First-principles data

Li3MoCl6 (R3m)
functional: r2SCAN+D4
volume: 22.1 A^3/atom

CaLu4ON4 (P4/nmm)
functional: r2SCAN meta-GGA
volume: 13.4 A^3/atom

LaGd3O4Br4 (Amm2)
functional: r2SCAN+D3
volume: 20.6 A^3/atom

Li2EuGeO4 (I-42m)
functional: r2SCAN meta-GGA
volume: 11.6 A^3/atom

Ni4Mn5F18 (P42/mnm)
functional: r2SCAN+U
volume: 12.3 A^3/atom

CsSnBrCl2 (P4/mmm)
functional: HSEsol
volume: 35.2 A^3/atom

LiMn4AsTe3 (Pmmn)
functional: r2SCAN+rVV10
volume: 25.6 A^3/atom

aragonite CaCO3 (Pnma)
functional: HSE06 hybrid DFT
volume: 11.4 A^3/atom
experiment: volume = 11.35 Å³/atom (diffraction)

AgPbBr3 (R-3)
functional: r2SCAN+rVV10
volume: 31.2 A^3/atom

KAg4F4 (C2/m), no spin
functional: r2SCAN meta-GGA
volume: 15.9 A^3/atom

Na2SnSiO5 (P4/nmm)
functional: r2SCAN meta-GGA
volume: 12.3 A^3/atom

tetragonal LaC2
functional: DFT (PBE)
volume: 17.1 A^3/atom
experiment: volume = 16.95 Å³/atom (diffraction)

Ba2ThO4 (Pbam)
functional: r2SCAN meta-GGA
volume: 19.3 A^3/atom

CaGd2CBr3 (I4122)
functional: r2SCAN+rVV10
volume: 24.6 A^3/atom

CaZn2N2 (P63/mmc)
functional: r2SCAN meta-GGA
volume: 12.3 A^3/atom

NiCrF5 (C2/c)
functional: r2SCAN+U
volume: 12.2 A^3/atom